DFT results

V$_{4}$GaGeC$_{2}$ (space group P$\bar{6}$m2); HSE06; volume 11.5 Å³/atom
Zn$_{2}$Si$_{2}$PAs$_{3}$ (space group C2), biaxially strained by +3% in the (001) plane, cell otherwise fixed; r²SCAN (remark: without LO-TO splitting); top optical phonon 411 cm-1
BeZnGe$_{2}$Bi$_{4}$ (space group I$\bar{4}$); r²SCAN; lowest optical phonon at the zone centre (negative if imaginary) 41.37 cm⁻¹
Mg$_{4}$HgS$_{2}$Se$_{3}$ (space group R3m), +1.2% shear, axes [11$\bar{2}$0] and [0001]; r²SCAN; energy relative to the unstrained cell 0.175 meV/atom; shear stress 0.185 GPa
MgYInCu (space group F-43m), on the lattice of MgYAgCu; r²SCAN; density of states within about 0.2 eV of the Fermi level 0.312 states/eV per atom; mean Fermi velocity 8.215 10⁵ m/s; Drude plasma energy (mean over directions) 5.436 eV; resistivity times mean free path, ρλ (mean over directions) 14.38 10⁻¹⁶ Ω m²
lanthanum oxytelluride (space group P$\bar{3}$m1); PBEsol; elastic constant C13 60.56 GPa; elastic constant C33 163.2 GPa; elastic constant C44 57.71 GPa; Poisson's ratio (Hill average) 0.278; longitudinal speed of sound in a polycrystal 4.771 km/s; transverse speed of sound in a polycrystal 2.645 km/s
SrSF$_{6}$ (space group C2); HSE06; theoretical smallest direct gap 6.340 eV
Ba3Sr3S2Se4 (space group C2); PBEsol; volume 31.3 Å³/atom
Cu2Sb-type MnGeAl (space group P4/nmm); PBEsol; lowest optical phonon at the zone centre (negative if imaginary) -60.08 cm⁻¹
ordered GaP$_{0.6}$Sb$_{0.4}$ (space group Imm2); SOGGA11 (remark: doubtful: it includes the strain energy of another functional's geometry); energy of formation -0.18 eV/atom
TiW$_{2}$CN$_{2}$ (space group Cm); r²SCAN (remark: doubtful); phonon-limited resistivity at 300 K 23.2 μΩ cm
Cu$_{2}$ZnI$_{4}$ (space group I$\bar{4}$2m), uniaxially strained by -1% along [100]; PBEsol; energy relative to the unstrained cell 0.197 meV/atom; uniaxial stress, positive in tension -0.209 GPa
CaGa$_{2}$SiN$_{4}$ (space group I$\bar{4}$2m), P = 3 GPa; r²SCAN; change in volume -2.056 %
platinum silicide (space group C2/m); PBEsol; volume 16.0 Å³/atom; vs experimental value: PtSi (Pnma): volume 14.79 Å³/atom (diffraction)
PdAuAgSn$_{2}$ (space group P3m1); WC; density of states within about 0.2 eV of the Fermi level 0.327 states/eV per atom
rock-salt beryllium sulfide; RPA@r²SCAN; energy of formation -0.78 eV/atom; vs experimental value: BeS (sphalerite, F-43m): formation enthalpy -56.1 kcal/mol, or -1.22 eV/atom (powder)
SrCaGa (space group P4/nmm); r²SCAN; lowest optical phonon at the zone centre (negative if imaginary) 64.26 cm⁻¹
IrPt4 (space group I4/m); WC; density of states within about 0.4 eV of the Fermi level 1.413 states/eV per atom
germanium ditelluride (space group Fdd2); rev-vdW-DF2; volume 37.0 Å³/atom
RaAg$_{2}$Cl$_{6}$ (space group Immm); r²SCAN; volume 27.6 Å³/atom
YAgSe$_{2}$ (space group P3m1); PBEsol; energy of formation -1.20 eV/atom
RuAlCl$_{6}$ (space group R$\bar{3}$m), uniaxially strained by +1% along [0001]; LDA (remark: not the ground state); theoretical band gap 0.00 eV
Fr2AgGaF6 (space group Fm-3m); r²SCAN; mean electron mass 0.42 m_e
NiCu$_{3}$In$_{2}$ (space group P$\bar{3}$m1); MACE-MPA-0 (machine-learned potential); energy of formation 0.01 eV/atom
Al$_{3}$GaC$_{2}$O$_{2}$ (space group Fmm2), uniaxially strained by +0.8% along [010]; HISS; theoretical smallest direct gap 2.915 eV; energy relative to the unstrained cell 0.538 meV/atom; uniaxial stress, positive in tension 1.937 GPa
MoWSe2Te2 (space group P-6m2); SOGGA; mean electron mass 0.46 m_e
AgNiAu3Sn (space group R3m); r²SCAN; density 13.39 g/cm³; mean distance to the nearest neighbour 2.740 Å; lattice constant a 5.478 Å; lattice constant c 12.54 Å; mean distance from Ni to its 6 nearest neighbours 2.621 Å; mean distance from Au to its 6 nearest neighbours 2.700 Å
CdGaAsSe (space group R3m); MVS; hole mass (harmonic mean over directions) 0.228 m_e
Zn$_{2}$AlBiO$_{6}$ (space group R3); r²SCAN; lowest optical phonon at the zone centre (negative if imaginary) 124.2 cm⁻¹
ordered AgBr$_{0.2}$I$_{0.8}$ (space group I4/mmm), (110)-plane biaxial strain: +1%; PBEsol; mean electronic relative permittivity 7.833; long-wavelength refractive index (mean over directions) 2.799
ordered Ga$_{0.4}$Al$_{0.6}$N (space group R3m); PBEsol; mean electron mass 0.24 m_e
InGa$_{2}$Al$_{3}$P$_{6}$ (space group P$\bar{4}$m2), P = 0.5 GPa; r²SCAN; lowest optical phonon at the zone centre (negative if imaginary) 64.95 cm⁻¹; mean lattice thermal conductivity at 300 K 33.41 W/(m K); lattice thermal conductivity across the c axis at 300 K 39.59 W/(m K); lattice thermal conductivity along the c axis at 300 K 21.04 W/(m K); mean lattice thermal conductivity at 300 K with a single isotope of each element 33.95 W/(m K)